Cs$_2$Cu$_3$BeF$_{10}$ [R3m] was studied in a learned potential, on a structure that the potential relaxed and DFT didn't, where its volume after relaxation with a machine-learning interatomic potential instead of DFT equals 15.04 Å3/atom, its energy of formation ΔE$_f$ from a machine-learned interatomic potential at the geometry optimized with that potential rather than DFT equals -2.501 eV atom⁻¹ and its MLIP energy above competing phases (MLIP-relaxed structure, no DFT relaxation) equals -1 meV/atom.

Within r2SCAN+rVV10, the (10-11) facet of Rb$_2$HfW$_3$O$_{12}$ [R-3m] (remark: may be polar) is found to have a surface formation energy of 1.47 J/m^2.

The (11-23) surface of Mg2Sc3TiS8 [R-3m] was studied in r²SCAN (remark: may be polar), where its surface formation energy equals 0.84 J/m^2.

SrRu$_2$O$_4$ [Pnma] was studied in r²SCAN, where its maximum local moment m$_{max}$ equals 0.53 Bohr magnetons, its saturation magnetization equals 0.00 T and its E(lowest non-FM order) − E(FM) equals -3 meV per magnetic atom.

Within r2SCAN+rVV10, Cr$_2$Mo$_2$Te$_5$ [P6$_3$/mmc] (remark: the magnetic order is undecided) is found to have a net magnetic moment μ of 0.69 μB/atom.

Within r2SCAN+rVV10, KTiTe$_2$ [R-3m] is found to have a theoretical density of 4.78 g cm⁻³ and a cohesive energy E$_c$ of 3.74 eV atom⁻¹.

Sr2YCoO5 [P21] was studied in r2SCAN+U, where its volume per atom equals 13.3 Å3/atom.

Within r²SCAN, LiMgCo$_3$Sn$_3$ [C2/m] is found to have a volume per atom of 17.2 Å3/atom.

Within r2SCAN+rVV10, GeSe$_3$S [P2$_1$] is found to have a volume per atom of 27.7 Å3/atom.

Within r²SCAN, the (100) facet of ScPtZn$_2$ [Pmmn] is found to have a work function φ of 4.30 eV.

Within r²SCAN, ordered In$_{2.5}$Al$_{0.5}$O$_2$ [P4/nmm] is found to have a volume per atom of 18.0 Å3/atom.

MgBe$_8$C$_3$N$_2$ [P-3m1] was studied in HSE, where its calculated smallest direct band-gap energy E$_g$,dir equals 4.68 eV.

Ca3Co5Al2Si5 [Pmm2] was studied in r²SCAN, where its theoretical density equals 4.37 g cm⁻³, its energy relative to competing phases equals 102 meV/atom, its cohesive energy E$_c$ equals 4.48 eV atom⁻¹ and its density of states at the Fermi level equals 0.44 per eV per atom.

NiTi$_2$Te$_5$ [P2$_1$/m] was studied in r2SCAN+rVV10 (remark: the magnetic order is undecided), where its maximum local moment m$_{max}$ equals 0.20 Bohr magnetons, its saturation magnetization equals 0.02 T, its modulus of the electron spin polarization P(E$_F$) equals 23 % and its E(lowest non-FM order) − E(FM) equals 0.0 meV per magnetic atom.

Within r²SCAN, TiVN2 [P2/c] is found to have a formation enthalpy of -1.60 eV atom⁻¹.

BaTcO$_3$ [P6$_3$mc] was studied in r²SCAN, where its G equals 57 GPa and its E equals 149 GPa.

Within r²SCAN, L12 TiPd$_3$ [Pm-3m] is found to have a volume per atom of 14.8 Å3/atom. Experiment gives it a volume of 13.94 Å³/atom (diffraction).

Mg5As2Te2 [P-3m1] was studied in r2SCAN+rVV10, where its formation enthalpy equals -0.81 eV atom⁻¹.

Within r²SCAN, La2NbO5 [P21/c] is found to have a volume per atom of 13.7 Å3/atom.

Within r2SCAN+U+rVV10, CsFeTi$_2$O$_6$ [Immm] is found to have a net magnetic moment μ of 0.00 μB/atom.

Within r2SCAN+rVV10, NbNF$_2$ [P2$_1$/c] is found to have a theoretical density of 5.10 g cm⁻³, an energy relative to competing phases of 1 meV/atom and a cohesive energy E$_c$ of 5.81 eV atom⁻¹.

Within r²SCAN, Ir$_2$MnGa [Fm-3m] is found to have a bulk elastic modulus of 238 GPa.

Within r2SCAN+rVV10, Er$_6$CoBr$_{10}$ [P-1] (remark: 4f moments left out; the magnetic order is undecided) is found to have a net magnetic moment μ of 0.06 μB/atom.

Within r²SCAN, the (11-20) facet of Th$_4$Ir$_7$Cu [R-3m] is found to have a surface formation energy of 1.77 J/m^2.

Within r2SCAN+U+rVV10, BaFe2O3(OH)2·9H2O [P-1] is found to have a theoretical density of 2.54 g cm⁻³ and an energy relative to competing phases of 39 meV/atom.

Ca$_3$Ga$_3$As$_4$ [C2/m] was studied in r²SCAN, where its volume per atom equals 25.6 Å3/atom.

Within r2SCAN+U, Ru2VO4F2 [P21/c] is found to have a theoretical density of 6.04 g cm⁻³ and an energy relative to competing phases of 97 meV/atom.

NaScV2O6 [Pmc21] was studied in r²SCAN, where its theoretical density equals 4.42 g cm⁻³, its energy relative to competing phases equals 46 meV/atom, its cohesive energy E$_c$ equals 6.01 eV atom⁻¹ and its density of states at the Fermi level equals 0.18 per eV per atom.

Within r²SCAN, SrCu$_2$O$_2$ [I4$_1$/amd] is found to have a formation enthalpy of -1.52 eV atom⁻¹.

The (110) surface of Sc6Ni8Ru8Si7 [Fm-3m] (no spin) was studied in r²SCAN, where its surface formation energy equals 2.10 J/m^2.

Within r2SCAN+rVV10, GeS2 [Ibam] (no spin) is found to have a volume per atom of 25.7 Å3/atom. Measurements on GeS2 (I-42d) find a volume of 22.88 Å³/atom (diffraction).

W3Fe7Si2 [P3m1] was studied in r²SCAN, where its formation enthalpy equals -0.10 eV atom⁻¹.